Simulation summary

Formula & Symmetry & Case & Theory & Remark & Result & experimental value \\
\hline
monoclinic Zn$_{4}$Sn$_{3}$SeTe$_{6}$ & C2/m & - & PET-OMat-S (machine-learned potential) & - & cell volume per atom 28 Å^3/atom & - \\
BaLa2FeS5 & I4/mcm & spins ferromagnetic & revM06 & - & magnetic moment per atom 0.4 μB per atom & - \\
tetragonal Au$_{5}$Ag$_{3}$Nb$_{4}$ & I4mm & - & MACE-MPA-0 (machine-learned potential) & - & lowest zone-centre optic mode frequency (negative when imaginary) 40.33 1/cm & - \\
monoclinic Ta$_{2}$O$_{5}$ (ditantalum pentoxide) & C2/m & at 3 GPa & HSE06 & - & crystal density 7.958 g/cc; average nearest-neighbor distance 1.910 Å; min. Ta–1NN distance 1.891 Å; longest center-to-vertex distance in the Ta coordination polyhedron 2.059 Å; volumetric strain -27.01 % & Ta2O5 (rhombic) at ambient pressure: density 8.2 g/cm³ \\
CsMg3CdSb3 & Pmm2 & - & r2SCAN & - & crystal density 4.380 g/cc; average nearest-neighbor distance 3.009 Å; lattice parameter a 4.719 Å; unit-cell parameter b 4.746 Å; length of lattice vector c 11.57 Å; first-shell ⟨d⟩ at the Sb site 2.915 Å & - \\
monoclinic CdClI & C2/m & - & DSH & - & calculated energy gap 4.4 eV & - \\
tetragonal CuCo$_{2}$Zr$_{3}$ & P4/mmm & - & EAM (force field) & - & Hill shear modulus 43.32 GPa; Hill-averaged Young's modulus 116.6 GPa; stiffness matrix element C11 151.9 GPa; stiffness matrix element C12 113.1 GPa; stiffness matrix element C13 113.1 GPa; stiffness matrix element C33 151.1 GPa & - \\
fcc argon & - & - & r2SCAN+rVV10 & - & calculated minimum direct band gap 9.561 eV & optical gap 12.06 eV (n=1 exciton in vacuum-ultraviolet absorption) \\
tetragonal Hg$_{2}$PbSeTe$_{2}$ & I4/mmm & - & LDA & - & formation energy -0.2 eV atom⁻¹ & - \\
cubic MgCoMn$_{2}$ & F$\bar{4}$3m & - & SevenNet-0 (machine-learned potential) & not the ground state & formation energy 0.2 eV atom⁻¹ & - \\
tetragonal LuSbO$_{4}$ & I4$_{1}$/amd & - & r2SCAN & - & median optical transition energy 8.944 eV & - \\
Ga4NP2As & Pmm2 & - & r2SCAN0 & - & calculated minimum direct band gap 1.902 eV & - \\
monoclinic Cd$_{2}$CaK$_{2}$Te$_{4}$ & C2/m & - & HSE06 & - & crystal density 4.428 g/cc; average nearest-neighbor distance 3.039 Å; lattice parameter a 17.26 Å; unit-cell parameter b 4.570 Å; length of lattice vector c 8.608 Å; angle β between the conventional lattice vectors a and c 109.5 ° & - \\
monoclinic C$_{10}$H$_{8}$N$_{2}$Se$_{2}$ & P2$_{1}$/c & on the lattice of C10H8N2S2 & rVV10 & - & average nearest-neighbor distance 1.258 Å; ⟨d⟩ from the Se site to its 2 NNs 1.916 Å & - \\
orthorhombic TlU$_{2}$Se$_{6}$ & Immm & - & LDA & - & density of states N(E) averaged over approximately E$_{F}$ ± 0.2 eV 1.645 states/eV per atom; spin polarisation of the electronic states near the Fermi level 92.18 %; maximum local spin moment 1.669 μB & - \\
Cu4CdSnS6 & P2/m & - & PBEsol & - & cell volume per atom 17 Å^3/atom & - \\